Computed values

Formula, Symmetry, Case, expt., Theory, Computed Eg^dir [eV]
AlGa3PSb3, "Cm, No. 8", -, -, r²SCAN, 0.416
chalcopyrite ZnSnP2, I-42d, +1.6% biaxial strain in the (100) plane, unstrained ZnSnP2 (I-42d): band gap = 1.68 eV, DD-r2SCANH+SOC, 1.498